Calculated properties

r²SCAN+rVV10 gives SrInBi (Pnma) a compression modulus of 31 GPa.

r2SCAN predicts that SrCa2Pt2 (P4/mbm) has a density of states at the Fermi level of 0.18 per eV per atom.

r²SCAN+rVV10 predicts that Rb2TlCaCl5 (P4/mmm, No. 123) has a me* (DOS) of 2.1 m_0, a 300 K effective density of conduction-band states NC of 7.7e+19 cm^-3, an energy offset of the second conduction band from the first of 1.26 eV, a valence-band hole effective mass of 1.2 m_0, a hole density-of-states effective mass of 1.8 m_0 and a Nv at 300 K of 6e+19 cm^-3.

r2SCAN predicts that Er2Os3Ga10 (P4/mbm, No. 127) has an imaginary dielectric function ε2 (interband only) at 3 eV of 19 and an imaginary dielectric function ε2 (interband only) at 5 eV of 14.

r2SCAN gives ordered Sc3Ga0.5Al0.5 (P4/mmm, No. 123) a magnetic moment on the gallium atom of -0.08 Bohr magnetons and a magnetic moment on the aluminum atom of -0.06 Bohr magnetons.

r2SCAN predicts that Y3AuN (Cmcm, No. 63) has a DOS at EF with SOC of 0.52 per eV per atom.

r²SCAN+rVV10 predicts that Na3ScBr6 (P-31c, No. 163) has an electron occupation of the 3d subshell per scandium atom of 1.5, an electron occupation of the 4p subshell per bromine atom of 5.6 and a DOS-weighted average of E − E_VBM over occupied Br 4p states of -1.10 eV.

r2SCAN gives Zr6Co2Sn (Immm, No. 71) a density of states at the Fermi level of 0.99 per eV per atom.

r²SCAN+rVV10 shifted to the HSE06 gap gives α-tin selenide (Pnma, No. 62) a refractive index extrapolated to infinite wavelength of 3.84, a high-frequency dielectric constant of 14.8, a refractive index at 589 nm of 5.10, a long-wavelength birefringence of 0.190, a double refraction for 589 nm light of 0.694 and a photon energy hν at the 1 per micron onset of direct absorption of 1.41 eV. In experiments on SnSe (Pnma), the refractive index is 3.595 (extrapolated to infinite wavelength) and the electronic permittivity is 18 (single crystal, along b, 295 K, far-infrared reflectance).

r2SCAN predicts that Pt2FeGa (P4/mmm, No. 123) has a volume-normalised absorption cross-section of a small spherical particle in water over 400–700 nm of 12 μm²/μm³ and a volume-normalised absorption cross-section of a small spherical particle in water over 700–1350 nm of 5.2 μm²/μm³.

r2SCAN gives NiRh3Ga2 (P4/mmm, No. 123) a magnetic moment on the nickel atom of 1.10 Bohr magnetons.

r2SCAN gives NbPdSi (P2_1/m, No. 11) an average Nb Bader charge of 1.14 e, an average Pd Bader charge of -0.91 e and an average Si Bader charge of -0.23 e.

r2SCAN gives rocksalt lanthanum monoxide (Fm-3m, No. 225) an electron occupation of the 5d subshell per lanthanum atom of 1.6, a centroid of the occupied La 5d PDOS (EF = 0) of -3.23 eV, an electron occupation of the 4f subshell per lanthanum atom of 0.2, a centroid of the occupied La 4f PDOS (EF = 0) of -2.85 eV, an electron occupation of the 2p subshell per oxygen atom of 4.7 and a centroid of the occupied O 2p PDOS (EF = 0) of -5.35 eV.

r2SCAN predicts that ScZr2Co3 (P4/mmm, No. 123) has an average Bader volume per Sc atom of 11.1 Å^3, an average Bader volume per Zr atom of 14.2 Å^3 and an average Bader volume per Co atom of 19.4 Å^3.

r²SCAN+rVV10 predicts that TlAg2ReBr8 (P2/m, No. 10) has an E_form of -0.48 eV/atom.

r2SCAN gives Fe4CoSi (P4/mmm) an average Fe Bader charge of 0.04 e, an average Co Bader charge of -0.24 e and an average Si Bader charge of 0.07 e.